{"compound": "Mn₂Rh₃Ge", "space_group": "P3̄m1", "system": "at a pressure of 3 GPa", "method": "DFT-r2SCAN", "cell volume per atom [Å³/atom]": 14}
{"compound": "Co6PtNi", "space_group": "C2/m", "system": "+1.2% uniaxial strain along [100]", "method": "DFT-PBEsol", "cell volume per atom [Å³/atom]": 11}
{"compound": "PbBPO5", "space_group": "P3121", "system": "at 6 GPa", "expt.": "PbBPO5 (P3121) at ambient pressure: volume 11.55 Å³/atom (diffraction)", "method": "DFT-r2SCAN", "cell volume per atom [Å³/atom]": 11}
{"compound": "TiMnO3", "space_group": "R3c", "system": "-1.6% biaxial strain in the (0001) plane", "expt.": "unstrained TiMnO3 (R-3): volume 10.89 Å³/atom (diffraction)", "method": "rigid-ion Morse (force field)", "cell volume per atom [Å³/atom]": 11}
{"compound": "IrCr₂SbO₈", "space_group": "Cmmm", "system": "uniaxial [001] strain of +0.75%", "method": "DFT-PBEsol", "cell volume per atom [Å³/atom]": 10}
{"compound": "Cs₂NaSbBr₆", "space_group": "Fm3̄m", "method": "DFT-PBEsol", "cell volume per atom [Å³/atom]": 36}
{"compound": "Cd₂Zr₃O₈", "space_group": "C2/m", "system": "ε_biax = +1.5% in the (010) plane", "method": "PET-MAD-S 1.6 (machine-learned potential)", "cell volume per atom [Å³/atom]": 14}
{"compound": "Ta₄Ir₅Bi₅", "space_group": "I4̄", "method": "DFT-r2SCAN", "cell volume per atom [Å³/atom]": 22}
{"compound": "MgIrNiGa", "space_group": "F4̄3m", "method": "vdW-DF-C09", "cell volume per atom [Å³/atom]": 14}
{"compound": "ordered AlSb₀.₆As₀.₄", "space_group": "C2", "method": "DFT-r2SCAN", "cell volume per atom [Å³/atom]": 27}
{"compound": "CdZnS2", "space_group": "P3m1", "method": "SevenNet-0 (machine-learned potential)", "cell volume per atom [Å³/atom]": 23}
{"compound": "Sr₂CaSe₃", "space_group": "Cmcm", "method": "DFT-HSE06", "cell volume per atom [Å³/atom]": 30}
{"compound": "ordered Al₀.₈₇₅In₀.₁₂₅N", "space_group": "P3̄m1", "method": "MACE-MPA-0 (machine-learned potential)", "cell volume per atom [Å³/atom]": 9}
{"compound": "BAl2N2As", "space_group": "P3m1", "method": "HSE12s", "cell volume per atom [Å³/atom]": 11}
{"compound": "SrGeSe₂", "space_group": "Pmc2₁", "method": "DFT-r2SCAN", "cell volume per atom [Å³/atom]": 26}
{"compound": "Ti₂Se", "space_group": "P6₃/mmc", "expt.": "Ti2Se (Pnnm): volume 16.46 Å³/atom (diffraction)", "method": "PET-MAD-S 1.6 (machine-learned potential)", "cell volume per atom [Å³/atom]": 17}